Simulation summary

Crystal, Symmetry, Case, measured, Functional, Remark, Result
tetragonal silver antimony disulfide(100) surface, P4mm, 5.5-Å-thick slab, "bulk AgSbS2 (miargyrite, monoclinic, Cc): band gap = 1.72 eV (powder, diffuse reflectance spectroscopy)", HSE06, -, computed VBM–CBM gap 1.8 eV
monoclinic Sr3LaPt8, Cm, "neutral strontium-site vacancy (VSr) (next to 3 La, 12 Pt and 1 Sr), 36-atom simulation cell", -, HSE06, -, DOS near EF (about ±0.4 eV) 0.488 states/eV per atom
orthorhombic CuBiSF2(110) surface, Cmcm, 3.7-Å-thick slab, -, r2SCAN, -, E_vac − E_VBM 5.6 eV
cubic ZrNi4In, F-43m, "cobalt on the nickel site (CoNi), 1/16 substitution", -, r2SCAN, -, energy of substitution 0.5 eV
tetragonal Ca4InSb, P4/mmm, "phosphorus on the antimony site (PSb), 1/4 substitution", -, r2SCAN, -, energy of substitution 0.2 eV
trigonal La6TiNbBi10, P-31m, -, -, PBEsol, -, mean atomic volume 29 Å³/atom
Sc5CoAg4, P4/mmm, "(101) surface, 9.6 Å film", -, PBEsol+DMFT, -, largest paramagnetic-state d-shell local moment at long times 0.263 Bohr magnetons; largest equal-time local magnetic moment of any d shell 1.470 Bohr magnetons; mass enhancement factor 1.027
monoclinic Y4N2Te3(010) surface, C2/m, 8.1-Å-thick slab, -, r2SCAN, -, mean nearest-neighbor separation 2.438 Å; vertical distance between the film's topmost and bottommost nuclei 6.949 Å; smallest interatomic separation 2.083 Å
rhombohedral MgMnIn4S8, R3m, "mercury on the indium site (HgIn) (4-fold site), 1/8 substitution", -, PBEsol, not the ground state, DOS near EF (about ±0.4 eV) 0.153 states/eV per atom; spin polarization ratio near the Fermi energy 70.77 %; cell spin magnetic moment 8.988 Bohr magnetons; largest atomic spin magnetic moment 4.129 Bohr magnetons
Ti4MoC4, I4/m, "(001) surface, 8.6 Å film", -, r2SCAN, -, specific surface energy 1.8 J m⁻²
rhombohedral Y8GaTe4S3, R-3m, "selenium on the tellurium site (SeTe) (site 1 of 2), 1/8 substitution", -, LDA, -, DOS near EF (about ±0.4 eV) 0.393 states/eV per atom
triclinic Hg2Mo2O7, P-1, "tantalum on the molybdenum site (TaMo) (site 1 of 2), 1/8 substitution", -, PET-MAD-S 1.6 (machine-learned potential), -, energy of substitution -1.8 eV